DFT results

We ran DFT-r2SCAN on strontium copper neptunium selenide (SrCuNpSe4) in P21/m, no. 11 and found that its volume is 24.7 Å³/atom.

When mercury iridium fluoride (HgIrF6) in R-3, no. 148 is calculated with DFT-r2SCAN, the volume is 14.3 Å³/atom.

We ran DFT-r2SCAN on the Ti-Ta-Mo compound Ti3Ta2Mo in P-1, no. 2 and found that its volume is 17.1 Å³/atom.

When silver cobalt bromide (AgCo2Br6) in C2/c, no. 15 is calculated with r2SCAN+U+rVV10, the volume is 27.7 Å³/atom.

When erbium iron silicide (Er2FeSi2) in C2/m, no. 12 is calculated with DFT-r2SCAN, the volume is 18.7 Å³/atom. Measurements on it find a volume of 18.53 Å³/atom (diffraction).

When the Sr-La-Zn compound SrLa2Zn6 in P6/mmm, no. 191 is calculated with DFT-r2SCAN, the volume is 23.3 Å³/atom.

When calcium gold antimonide (Ca2Au3Sb) in Fmmm, no. 69 is calculated with DFT-r2SCAN, the volume is 24.2 Å³/atom.

When the Fe-Rh-Pt compound FeRh2Pt8 in C2/m, no. 12 is calculated with DFT-r2SCAN, the volume is 14.8 Å³/atom.

We ran DFT-r2SCAN on CuAg2Zn in P4mm and found that its volume is 14.9 Å³/atom.

We ran DFT-r2SCAN on Ti6Fe5Pt in Cmmm and found that its volume is 13.8 Å³/atom.

When CrTeBr in P3m1, no. 156 is calculated with r2SCAN+rVV10, the volume is 26.6 Å³/atom.

We ran r2SCAN+U on uranium niobium oxide (UNb3O10) in Fddd, no. 70 and found that its volume is 13.6 Å³/atom. When UNb3O10 (Fddd) is measured, the volume is 13.44 Å³/atom (diffraction).

When lanthanum cobalt aluminum germanide (La3CoAl3Ge2) in P-62m, no. 189 is calculated with DFT-r2SCAN, the volume is 22.2 Å³/atom.

When LiAgH2F8 in P-1 is calculated with r2SCAN+rVV10, the volume is 10.9 Å³/atom.

We ran DFT-r2SCAN on Ta4AuGaC2 in P-6m2 and found that its volume is 14.5 Å³/atom.

When the Ti-Fe-Ga compound Ti2FeGa3 in P63/mmc, no. 194 is calculated with DFT-r2SCAN, the volume is 14.6 Å³/atom.